{"formula": "MgCdSn2O6", "sg": "R3, #146", "case": "(11-20) biaxial strain, ε = +1.5%", "xc": "PBEsol", "theoretical minimum vertical band gap [eV]": 1.444}
{"formula": "ZrSSe", "sg": "P3m1", "xc": "HSE06@PBE", "theoretical minimum vertical band gap [eV]": 1.678}
{"formula": "defect chalcopyrite zinc gallium selenide", "case": "+0.75% shear, axes [110] and [001]", "measured": "unstrained ZnGa2Se4 (I-4): band gap = 2.47 eV (powder, 295 K, diffuse reflectance)", "xc": "HSE06@PBE", "theoretical minimum vertical band gap [eV]": 2.352}
{"formula": "TiSi3O8", "sg": "C2", "case": "at 9 GPa", "xc": "PBEsol", "theoretical minimum vertical band gap [eV]": 4.244}
{"formula": "InGaO3", "sg": "Cm, #8", "case": "ε = +2% along [010], all other strain components zero", "measured": "unstrained InGaO3 (β-Ga2O3 type, C2/m): band gap = 3.3 eV (approximate)", "xc": "HSEsol", "theoretical minimum vertical band gap [eV]": 2.786}
{"formula": "alpha-quartz SiO2", "sg": "P3221", "measured": "SiO2 (P42/mnm): optical gap = 8.75 eV (single crystal, 290 K, optical absorption threshold)", "xc": "GW (G₀W₀@PBE)", "theoretical minimum vertical band gap [eV]": 9.213}
{"formula": "SrMnBi2", "sg": "I-4m2, #119", "case": "+0.75% strain applied along the [110] axis", "xc": "B3LYP", "remark": "doubtful: the step to a band edge, which was taken from another method's bands, may not hold here", "theoretical minimum vertical band gap [eV]": 1.028}
{"formula": "Ge2Y2Te5", "sg": "P-3m1, #164", "case": "(0001) biaxial strain, ε = +1.5%", "xc": "HSE06@PBE", "theoretical minimum vertical band gap [eV]": 1.265}
{"formula": "InGaSe2", "sg": "P-6m2, #187", "xc": "optB86b-vdW", "theoretical minimum vertical band gap [eV]": 0.425}
{"formula": "rock-salt KBr", "sg": "Fm-3m", "measured": "band gap = 7.4 eV", "xc": "PBE", "theoretical minimum vertical band gap [eV]": 4.311}
{"formula": "Cs2RbI3", "sg": "I4/mmm, #139", "xc": "HSE06@PBE", "theoretical minimum vertical band gap [eV]": 4.700}
{"formula": "GeSi2N4", "sg": "P21/m", "case": "+2.4% uniaxial strain along [001]", "xc": "PBE", "theoretical minimum vertical band gap [eV]": 3.364}
{"formula": "Mg2CdCaSe4", "sg": "Cm", "case": "on the lattice of Mg2CdCaS4", "xc": "SCAN", "theoretical minimum vertical band gap [eV]": 2.429}
{"formula": "NaTaSO2", "sg": "P4/mmm, #123", "case": "(110) biaxial strain, ε = +1%", "xc": "LDA", "theoretical minimum vertical band gap [eV]": 1.244}
{"formula": "ScInGa2O6", "sg": "P-3m1, #164", "xc": "HSE06", "theoretical minimum vertical band gap [eV]": 4.029}
{"formula": "CdZn2Se3", "sg": "P3m1", "case": "P3m1 order with 17% unlike pairs", "xc": "LDA+U", "theoretical minimum vertical band gap [eV]": 0.629}
{"formula": "K3Cl2Br", "sg": "I4/mmm, #139", "xc": "HSE06@PBE", "theoretical minimum vertical band gap [eV]": 5.964}
{"formula": "zinc metasilicate", "sg": "Pnma, #62", "xc": "PBEsol", "theoretical minimum vertical band gap [eV]": 3.730}
{"formula": "Cs2PbSnCl6", "sg": "P4/mmm", "xc": "PBE", "theoretical minimum vertical band gap [eV]": 1.465}
{"formula": "FeSi-type RuSi", "sg": "P213", "measured": "band gap = 0.26 eV (electrical transport)", "xc": "GLLB-SC", "theoretical minimum vertical band gap [eV]": 0.433}
{"formula": "Hf2ZrSiO8", "sg": "I-4m2", "case": "+1.5% biaxial strain in the (001) plane", "xc": "HSE06", "theoretical minimum vertical band gap [eV]": 6.043}
{"formula": "cesium auride", "sg": "Pm-3m, #221", "xc": "PBEsol", "theoretical minimum vertical band gap [eV]": 1.101}
{"formula": "HfZr2O6", "sg": "I4/mmm", "case": "at 1.5 GPa", "xc": "GLLB-SC", "theoretical minimum vertical band gap [eV]": 6.329}
{"formula": "PbSn2C3", "sg": "P3m1, #156", "case": "ε = -3% along [0001], all other strain components zero", "xc": "GW (G₀W₀@PBE)", "theoretical minimum vertical band gap [eV]": 0.428}
{"formula": "CaScBiTe2Se2", "sg": "P2/m", "xc": "revPBE", "theoretical minimum vertical band gap [eV]": 0.894}
{"formula": "spinel magnesium gallate", "case": "(001) biaxial strain, ε = +4.5%", "xc": "PBE0@PBE", "theoretical minimum vertical band gap [eV]": 5.590}
{"formula": "InAl3P2As2", "sg": "Pmm2", "case": "+3% biaxial strain in the (010) plane", "xc": "PBE0@PBE", "theoretical minimum vertical band gap [eV]": 2.538}
{"formula": "Bi4Se3", "sg": "R-3m, #166", "xc": "r2SCAN", "remark": "doubtful: the gap is so narrow that the bands may be crossed or inverted", "theoretical minimum vertical band gap [eV]": 0.200}
{"formula": "anatase-type stannic oxide", "sg": "I4_1/amd, #141", "case": "+2% strain applied along the [001] axis", "measured": "unstrained SnO2 (tetragonal, P42/mnm): band gap = 3.6 eV", "xc": "PBE+D3", "theoretical minimum vertical band gap [eV]": 1.766}
{"formula": "Li2S", "sg": "Pnma", "xc": "PBEsol", "theoretical minimum vertical band gap [eV]": 3.956}
{"formula": "YScAlN3", "sg": "P3m1, #156", "case": "+1.6% strain applied along the [1-100] axis", "xc": "LAK", "theoretical minimum vertical band gap [eV]": 2.174}
{"formula": "Ga2AlSb3", "sg": "Imm2, #44", "xc": "HSE06@PBE", "theoretical minimum vertical band gap [eV]": 0.790}